Formula	Space group	Method	Lattice constant a [Å]	Unit cell dimension b [Å]	c lattice constant [Å]	Lattice angle β [deg]	lab value
ZnAs2	#14	r2SCAN	9.266	7.694	8.026	102.51	a = 9.287, b = 7.691, c = 8.01 Å (X-ray diffraction, on the paper's own axes)
CaAlSiN3	#9	vdW-DF2	9.977	5.739	5.125	90.08	-